First-principles data

B3N2Sb (I-4m2)
functional: DFT (PBEsol)
theoretical density: 5.170 g/cm3
average nearest-neighbor distance ⟨d_NN⟩: 1.751 Å
cell parameter a: 2.644 Å
unit-cell parameter c: 16.75 Å
mean distance between the antimony site and the 4 closest atoms: 2.644 Å

fluorite-type LuH2 (Fm-3m), at 8 GPa
functional: DFT (PBE)
cell volume per atom: 9.7 Å³/atom
measured: LuH2 (Fm-3m) at ambient pressure: volume 10.62 Å³/atom (diffraction)

Ta2ZrC3 (I4/mmm)
functional: optB88-vdW
cell volume per atom: 11.8 Å³/atom

K4ZnAs2 (R-3m), at 1.5 GPa
functional: r2SCAN meta-GGA
change in cell volume: -7.279 %

Ti2InC MAX phase
functional: PET-OMAD-S (machine-learned potential)
cell volume per atom: 14.7 Å³/atom

TiAl3-type NbGa3, -1.5% isotropic strain within the (001) plane
functional: PET-OMat-S (machine-learned potential)
E(ε) − E(0): 6.965 meV/atom
average in-plane normal stress (+ tensile, − compressive): -4.704 GPa

w-AlN, at 15 GPa
functional: DFT (PBEsol)
change in cell volume: -6.348 %

rhombohedral AlF3, at 2.5 GPa
functional: DFT (PBEsol)
change in cell volume: -6.281 %

half-Heusler TiNiGe (F-43m)
functional: PET-OMat-S (machine-learned potential)
minimum optical phonon frequency ω_min at the Γ point (imaginary modes negative): 235.1 cm-1
average lattice thermal conductivity at 300 K: 19.40 W m-1 K-1
Tr(κ_L)/3 at 300 K with zero isotopic mass variance: 21.45 W m-1 K-1

3C-SiC (F-43m), at 10 GPa
functional: Tersoff (force field)
remark: without LO-TO splitting
highest phonon wavenumber at q = 0 (without LO–TO splitting): 1040 cm-1
measured: SiC (3C (zinc blende), F-43m) at ambient pressure: highest zone-centre phonon 797.5 cm⁻¹ (292 K, FTIR reflectance)

AlB2-type TaB2 (P6/mmm), -3.6% [11-20] uniaxial strain
functional: DFT (PBEsol)
⟨ε_⊥⟩: 0.946 %

PdHg2 (P4/mmm)
functional: DFT-LDA
cell volume per atom: 20.9 Å³/atom